Simulation summary

crystal	space group	case	theory	result	measured
Zn3Mg2S4Se	I-4m2	Cl_{S} center (next to 4 Zn), sublattice concentration 1/12	HSE06	calculated widest gap near the Fermi level 3.007 eV; calculated gap between filled and empty levels 0.000 eV	-
CuKH2	C2/m	neutral V_{H} center (site 1 of 2), simulation box of 32 atoms	r2SCAN+D3(BJ)-ATM	calculated widest gap near the Fermi level 0.354 eV; calculated gap between filled and empty levels 0.354 eV	-
K4H3Cl	Cmmm	-	optB86b-vdW	calculated widest gap near the Fermi level 3.711 eV; calculated gap between filled and empty levels 3.711 eV	-
ZnTiNb2O8	P2	neutral Ti-on-Nb antisite (6-fold site), 24-atom cell	r2SCANh	calculated widest gap near the Fermi level 2.049 eV; calculated gap between filled and empty levels 1.727 eV; net spin moment of the cell 1 μB; largest spin moment on one atom 0.470 μB	-
GaRbCs2F6	Fm-3m	-	r2SCAN+D4	calculated widest gap near the Fermi level 7.258 eV; calculated gap between filled and empty levels 7.258 eV	-
GaIn7AsSb7	P1	-	PBEsol0	calculated widest gap near the Fermi level 0.506 eV; calculated gap between filled and empty levels 0.506 eV	-
FrRb2Au3Bi2	R-3m	P substituting for Bi, 1 in 8	HSE06	calculated widest gap near the Fermi level 1.451 eV; calculated gap between filled and empty levels 1.451 eV	-
fergusonite LaNbO4	C2/c	S substituting for O (site 2 of 2), 1 in 16	GW (G0W0 from HSE06)	calculated widest gap near the Fermi level 4.866 eV; calculated gap between filled and empty levels 4.866 eV	undoped LaNbO4 (monoclinic fergusonite, C2/c): band gap 4.35 eV (powder, UV-vis diffuse reflectance)
BiMgO3	R-3	neutral H_{i} center, simulation box of 70 atoms	r2SCAN	calculated widest gap near the Fermi level 0.671 eV; calculated gap between filled and empty levels 0.000 eV	-
CuBC4N4	P-43m	Bi_{C} center, sublattice concentration 1/16	rev-vdW-DF2+U	calculated widest gap near the Fermi level 1.157 eV; calculated gap between filled and empty levels 0.000 eV	-
GeGa2O4	Ama2	H_{O} center (site 1 of 3), sublattice concentration 1/24	PBEsol	calculated widest gap near the Fermi level 2.011 eV; calculated gap between filled and empty levels 0.265 eV	-
Cs2NaLi3As2	Pm	-	GW (G0W0 from r2SCAN)	calculated widest gap near the Fermi level 1.213 eV; calculated gap between filled and empty levels 1.213 eV	-